First-principles data

rutile tin(IV) oxide, uniaxial [001] strain of +1% | rigid-ion Morse (force field) (remark: without LO-TO splitting) | highest optical phonon frequency at Γ: 855 cm⁻¹ [experimental value: unstrained SnO2 (rutile, P42/mnm): highest zone-centre phonon 782 cm⁻¹ (single crystal, B2g, Raman active)]
Ga2Al2PSb3 (Pm), +2.25% equibiaxial strain in (001), other strain components zero | PBEsol | calculated energy band gap: 0.00 eV
ordered Cd0.5Zn0.5S (Ima2) | PBE | mean atomic volume: 23.0 Å^3/atom
spinel magnesium cobaltite | AM05 | calculated minimum direct band gap: 0.705 eV
Ta3Zr2NbN3 (Cm) | r2SCAN | shortest Nb–X distance (X in the first shell): 2.201 Å | maximum distance from Nb to its first-shell neighbors: 2.211 Å
ferroelectric sodium nitrite | PBEsol | unit-cell edge length a: 3.547 Å | lattice constant b: 5.418 Å | unit-cell parameter c: 5.522 Å | crystallographic density Dx: 2.159 g/cc | nearest-neighbor distance averaged over all atoms: 1.566 Å | shortest O–X distance (X in the first shell): 1.267 Å [experimental value: a = 3.665, b = 5.358, c = 5.67 Å (diffraction, on the paper's own axes), density 2.168 g/cm³ (given as specific gravity)]
tetragonal tin monophosphide, -3% equibiaxial strain in (001), other strain components zero | PET-MAD-S 1.6 (machine-learned potential) | total energy per atom referenced to zero strain: 29.09 meV per atom | average in-plane stress (tensile positive): -7.540 GPa
V4FeS8 (F-43m) | r2SCAN | magnetization M: 0.77 μB/atom
ordered Hf0.25Zr0.75O2 (P-4m2), (001) in-plane biaxial strain of +0.75% | PBE | conduction-band effective mass: 0.88 mₑ
Ti4NiP (P4/mcc), (100) in-plane biaxial strain of +1.5% | PBEsol | unit-cell parameter c: 4.959 Å | crystallographic density Dx: 5.363 g/cc | nearest-neighbor distance averaged over all atoms: 2.520 Å | shortest Ni–X distance (X in the first shell): 2.479 Å | maximum distance from Ni to its first-shell neighbors: 2.574 Å
RbAgCuBr4 (P42/mmc) | PBEsol | mean atomic volume: 34.3 Å^3/atom
CoNi3GeSi3 (Pm), (010) in-plane biaxial strain of +2% | r2SCAN | unit-cell edge length a: 5.261 Å | lattice constant b: 3.184 Å | unit-cell parameter c: 5.833 Å | crystallographic density Dx: 6.660 g/cc | nearest-neighbor distance averaged over all atoms: 2.279 Å | shortest Ge–X distance (X in the first shell): 2.340 Å